First-principles data

With AM05, we obtain for A15 V3Si (uniaxially strained by +1.6% along [111]) a mean atomic volume of 12.6 Å^3/atom. In the lab, unstrained V3Si (Pm-3n) shows a volume of 13.15 Å³/atom (diffraction).
With HSE06+D3, we obtain for GaS (#42) a mean atomic volume of 22.1 Å^3/atom. Experimentally, GaS (P63/mmc) has a volume of 21.57 Å³/atom (diffraction).
Calculations on SrCdOTe (#186) with SevenNet-l3i5 (machine-learned potential) yield a mean atomic volume of 26.6 Å^3/atom.
Calculations on NbTaAl (#74) with HSE06 yield a mean atomic volume of 17.5 Å^3/atom.
Calculations on Sn4GeSi3 (R3m) with r2SCAN yield a mean atomic volume of 27.5 Å^3/atom.
Calculations on Sc8Se7S5 (#5) with PBEsol yield a mean atomic volume of 22.0 Å^3/atom.
With BEEF-vdW, we obtain for Mo2CuRh (#123) a mean atomic volume of 14.5 Å^3/atom.
Calculations on ilmenite-type CdSnO3 (uniaxially strained by +1.5% along [11-20]) with PBEsol yield a mean atomic volume of 13.0 Å^3/atom.
With HISS, we obtain for NbVSe5 (#62) a mean atomic volume of 31.9 Å^3/atom.
Calculations on MnTiF6 (#225) (uniaxially strained by +2% along [111]) with HSE06 yield a mean atomic volume of 15.8 Å^3/atom.
Calculations on Y3Cu2 (#65) with PBEsol yield a mean atomic volume of 23.1 Å^3/atom.
Calculations on Cs2Au2TiS4 (#21) with PET-MAD-S 1.6 (machine-learned potential) yield a mean atomic volume of 27.2 Å^3/atom.
With mBEEF, we obtain for WZnAl2 (#119) a mean atomic volume of 14.3 Å^3/atom.
With HSEsol, we obtain for Sn2Ge2SSe3 (R3m) a mean atomic volume of 23.8 Å^3/atom.
Calculations on HfSe (#187) with PBEsol yield a mean atomic volume of 18.8 Å^3/atom.
With r2SCAN, we obtain for zinc-blende ZnO (biaxially strained by -1.6% in the (110) plane) a mean atomic volume of 11.7 Å^3/atom. Experimentally, unstrained ZnO (P63mc) has a volume of 11.80 Å³/atom (diffraction).
Calculations on PtNi2Si4 (#166) (9 GPa) with mBEEF yield a mean atomic volume of 12.7 Å^3/atom.
With Stillinger-Weber (force field), we obtain for CdHg3Zn2Se6 (P3m1) a mean atomic volume of 26.1 Å^3/atom.
With HSE06, we obtain for Cs2MgPbSe3S (#8) a mean atomic volume of 33.7 Å^3/atom.
With SevenNet-0 (machine-learned potential), we obtain for cubic antiperovskite Sr3GeO a mean atomic volume of 26.5 Å^3/atom. Experiment gives Sr3GeO (Pnma) a volume of 25.73 Å³/atom (diffraction).
With HSE06, we obtain for B1 CdO (biaxially strained by +1.6% in the (001) plane) a mean atomic volume of 13.2 Å^3/atom. Experiment gives unstrained CdO (Fm-3m) a volume of 12.95 Å³/atom (diffraction).
Calculations on BaAuSn3 (#107) with AM05 yield a mean atomic volume of 27.8 Å^3/atom. Experimentally, BaAuSn3 (I4mm) has a volume of 27.75 Å³/atom (293 K, diffraction).
With SevenNet-l3i5 (machine-learned potential), we obtain for NbMoRuNi (#2) a mean atomic volume of 14.7 Å^3/atom.
With r2SCAN, we obtain for InGa2Al2N5 (#44) a mean atomic volume of 11.7 Å^3/atom.
With AM05, we obtain for MgV2O6 (#12) a mean atomic volume of 13.0 Å^3/atom. Experiment gives MgV2O6 (C2/m) a volume of 11.28 Å³/atom (diffraction).
Calculations on YFAt2 (#8) with r²SCAN+D3(BJ) yield a mean atomic volume of 29.8 Å^3/atom.
Calculations on BaMgSe2 (#160) with PBEsol yield a mean atomic volume of 26.8 Å^3/atom.
Calculations on TaTiNb4Si4 (#83) with HSE03 yield a mean atomic volume of 15.5 Å^3/atom.
With MACE-MPA-0 (machine-learned potential), we obtain for YNi2Si2 (I4/mmm) a mean atomic volume of 15.2 Å^3/atom. In the lab, it shows a volume of 14.97 Å³/atom (diffraction).
With PET-OMat-S+D3(BJ) (machine-learned potential), we obtain for SbGaSSe2 (#160) a mean atomic volume of 25.4 Å^3/atom.
With LDA, we obtain for TeAsCl (#156) a mean atomic volume of 25.2 Å^3/atom.
With SevenNet-0 (machine-learned potential), we obtain for Cs4OBrI (#107) a mean atomic volume of 45.8 Å^3/atom.